Simulation summary

## MgZnO$_{2}$ (R3m), (0001)-plane biaxial strain: +1.6%
PBE results
remark: without LO-TO splitting
maximum zone-center phonon frequency (no LO-TO splitting): 518 cm⁻¹

## Fe$_{6}$AgNi (P$\bar{6}$m2)
revTPSS results
magnetization M: 1.93 μB per atom

## SrZnPF (P4/nmm)
HSE06@PBE results
calculated direct gap E$_{g}$,dir: 1.670 eV

## ScAuGe (P6$_{3}$mc)
r²SCAN results
formation energy: -0.80 eV per atom

## InAsO$_{4}$ (P3$_{1}$21), (0001)-plane biaxial strain: +1.6%
CHGNet 0.3.0+D3(BJ) (machine-learned potential) results
energy difference ΔE with respect to the unstrained lattice: 1.496 meV per atom
mean in-plane stress (negative in compression): 0.667 GPa

## Be$_{3}$CdO$_{4}$ (I$\bar{4}$2m)
HSE06@PBE results
calculated direct gap E$_{g}$,dir: 4.644 eV

## Ta$_{2}$O$_{5}$ (Cmmm), +2% strain along [010], no Poisson relaxation
LDA results
energy difference ΔE with respect to the unstrained lattice: 7.022 meV per atom
uniaxial stress (+ tensile, − compressive): 7.909 GPa

## Ti$_{8}$C$_{5}$ (R$\bar{3}$m)
AM05 results
electronic density of states near the Fermi level (within about 0.4 eV): 0.501 states/eV per atom

## MoCrS$_{2}$Se$_{2}$ (P3m1)
rev-vdW-DF2 results
lattice constant a: 3.183 Å
length of lattice vector c: 12.63 Å
ρ: 5.542 g/cm3
nearest-neighbor distance averaged over all atoms: 2.399 Å
shortest Mo nearest-neighbour distance: 2.404 Å
maximum first-shell Mo–neighbour separation r$_{max}$: 2.525 Å

## RbScO$_{2}$ (P6$_{3}$/mmc), (0001)-plane biaxial strain: -4.5%
LDA results
calculated direct gap E$_{g}$,dir: 3.748 eV

## ZrSSe (P3m1), on the lattice of SnSSe
MACE-MPA-0+D3(BJ) (machine-learned potential) results
c$_{44}$: 7.52 GPa

## PbNb$_{2}$O$_{6}$ (R3), +1.5% (0001) biaxial strain, out-of-plane dimension fixed
PBE0@PBE results
calculated direct gap E$_{g}$,dir: 5.199 eV

## rock salt NaCl, using the AgCl cell parameters
HSE06 results
calculated direct gap E$_{g}$,dir: 6.824 eV
measured: unstrained NaCl (NaCl structure, Fm-3m): band gap = 8.5 eV (approximate value)

## Ga$_{2}$BAs$_{3}$ (P3m1), (10$\bar{1}$0)-plane biaxial strain: +2.4%
PBE results
length of lattice vector c: 9.793 Å
ρ: 4.873 g/cm3
nearest-neighbor distance averaged over all atoms: 2.301 Å
shortest As nearest-neighbour distance: 2.108 Å
maximum first-shell As–neighbour separation r$_{max}$: 2.544 Å
strain perpendicular to the (10$\bar{1}$0) plane: -1.360 %

## tetragonal ZrO$_{2}$, +1% strain along [001], no Poisson relaxation
PW91 results
remark: doubtful
hole conductivity effective mass (directional harmonic mean): 1.252 m_0

## Fe2Pt3Co3 (P4mm)
SevenNet-l3i5 (machine-learned potential) results
lowest zone-center optical phonon frequency (negative if imaginary): 77.39 cm⁻¹

## TaSn$_{2}$S$_{6}$ (P$\bar{3}$m1)
LDA results
volume per atom: 20.3 Å3/atom

## PtS$_{2}$ (P6$_{3}$mc)
LDA results
bulk modulus B$_{0}$: 64 GPa

## cubic SrF$_{2}$
PBEsol results
lowest zone-center optical phonon frequency (negative if imaginary): 216.6 cm⁻¹
one-third of the trace of the high-frequency dielectric tensor: 2.280
directionally averaged long-wavelength refractive index: 1.510
birefringence (n$_{e}$ − n$_{o}$): 0.000
measured: electronic permittivity = 2.08 (square of refractive index, labelled sodium D line), refractive index = 1.435 (at 750 nm)

## cubic PbTiO3 (Pm-3m)
GW (G0W0@PBE) results
calculated direct gap E$_{g}$,dir: 2.833 eV

## Al6MoO12 (R-3)
SCAN results
remark: doubtful
hole conductivity effective mass (directional harmonic mean): 1.018 m_0

## rock-salt CaO (Fm-3m), +3% biaxial strain in the (001) plane, other dimensions held
PBE results
lowest zone-center optical phonon frequency (negative if imaginary): 190.2 cm⁻¹
one-third of the trace of the high-frequency dielectric tensor: 3.772
measured: unstrained CaO (rock salt, Fm-3m): electronic permittivity = 3.4

## FeCuCdAl (P4mm), at 8 GPa
PBE results
magnetization M: 0.53 μB per atom

## RuNiCu$_{2}$ (R3m)
PBE results
lattice constant a: 2.607 Å
length of lattice vector c: 25.17 Å
ρ: 9.648 g/cm3
nearest-neighbor distance averaged over all atoms: 2.546 Å

## In$_{2}$AlGaO$_{6}$ (R3), (0001)-plane biaxial strain: -3%
PET-MAD-S 1.6 (machine-learned potential) results
volume per atom: 10.2 Å3/atom

## GeSe, free-standing 2D crystal
LDA results
ionization potential: 5.01 eV

## alpha-Si3N4 (P31c), +1% biaxial strain in the (0001) plane
PBE results
remark: doubtful
hole conductivity effective mass (directional harmonic mean): 1.371 m_0
energy difference ΔE with respect to the unstrained lattice: 3.018 meV per atom

## GeSi$_{3}$ (Pmc2$_{1}$)
LDA results
remark: without LO-TO splitting
maximum zone-center phonon frequency (no LO-TO splitting): 497 cm⁻¹
measured: Si0.75Ge0.25 (diamond-type random alloy, Fd-3m): highest zone-centre phonon = 502 cm⁻¹ (film, 300 K, Raman scattering)

## alpha-BiB$_{3}$O$_{6}$, +2.25% (100) biaxial strain, out-of-plane dimension fixed
PBE results
nearest-neighbor distance averaged over all atoms: 1.461 Å
shortest B nearest-neighbour distance: 1.348 Å
maximum first-shell B–neighbour separation r$_{max}$: 1.513 Å

## Ag3ScF2Cl4 (I4/mmm)
WC results
calculated direct gap E$_{g}$,dir: 2.801 eV

## TaNbAs2O10 (Pm), on the lattice of TaNbV2O10
r²SCAN results
electron band mass: 0.44 m_0

## B2 MgAg (Pm$\bar{3}$m), (001)-plane biaxial strain: -1.5%
PET-OMAD-S (machine-learned potential) results
energy difference ΔE with respect to the unstrained lattice: 1.106 meV per atom
mean in-plane stress (negative in compression): -0.649 GPa